With r2SCAN, we obtain for Ba4PbZr3O12 (space group Im-3m) a V/N of 15.1 A^3/atom. Calculations on Mo2FeNi3 (space group P63/mmc, hexagonal) with r2SCAN yield a V/N of 12.3 A^3/atom. With r²SCAN+U, we obtain for RbTl2CeCl6 (space group P21/c) a V/N of 34.4 A^3/atom. With r²SCAN+U, we obtain for TlMg4Mn6O15 (space group R32, rhombohedral) a V/N of 11.0 A^3/atom. Calculations on CsOsF6 (space group R-3, rhombohedral) with r2SCAN yield a V/N of 17.8 A^3/atom. Calculations on La2CuZn4Ge3 (space group P-4m2, tetragonal) with r2SCAN yield a V/N of 19.1 A^3/atom. With r2SCAN, we obtain for La2RhGa8 (space group P4/mmm, tetragonal) a V/N of 20.4 A^3/atom. Calculations on RbNaHfF6 (space group P-31c) with r2SCAN yield a V/N of 19.0 A^3/atom. With r2SCAN, we obtain for Sc2Ir3PtSi4 (space group P-4m2, tetragonal) a V/N of 15.9 A^3/atom. Calculations on BaAgSe2 (space group P4/nmm, tetragonal) with r²SCAN+rVV10 yield a V/N of 26.2 A^3/atom. With r²SCAN+rVV10, we obtain for C13H14O3S (space group P-1, triclinic) a V/N of 9.3 A^3/atom. With r2SCAN, we obtain for CaTi(PO4)2 (space group C2/c, monoclinic) a V/N of 12.1 A^3/atom. Calculations on MnCoZn2 (space group I4/mmm) with r2SCAN yield a V/N of 12.8 A^3/atom. Calculations on EuAu2Ge2 (space group I4/mmm, tetragonal) with r2SCAN yield a V/N of 20.8 A^3/atom. With r²SCAN+rVV10, we obtain for SrLaRh (space group P3m1, trigonal) a V/N of 34.7 A^3/atom. With r²SCAN+rVV10, we obtain for Li2SrNpCl8 (space group P2/m, monoclinic) a V/N of 26.3 A^3/atom. Experimentally, BaNd2PtO5 (P-4b2) has a volume of 15.00 Å³/atom (diffraction). With r2SCAN, we obtain for BaNd2PtO5 (space group P4/mbm, tetragonal) a V/N of 15.2 A^3/atom. Calculations on MgWTe3O12 (space group P2, monoclinic) with r2SCAN yield a V/N of 13.6 A^3/atom. Calculations on NiAu2ScO6 (space group C2/c, monoclinic) with r²SCAN+U yield a V/N of 12.4 A^3/atom. Calculations on TlGaTeO6 (space group P-31c, trigonal) with r2SCAN yield a V/N of 12.0 A^3/atom. With r²SCAN+rVV10, we obtain for K2AgU2Se6 (space group C2/m) a V/N of 30.4 A^3/atom. When C3H4Cl2CuN2S (P21/c) is measured, the volume is 13.10 Å³/atom (293 K, diffraction). Calculations on C3H4Cl2CuN2S (space group P21/c, monoclinic) with r²SCAN+rVV10 yield a V/N of 12.5 A^3/atom. Calculations on Cu2PdGe (space group I-4m2, tetragonal) with r2SCAN yield a V/N of 13.2 A^3/atom. With r2SCAN, we obtain for Ti2RuGa3 (space group P63/mmc, hexagonal) a V/N of 15.1 A^3/atom.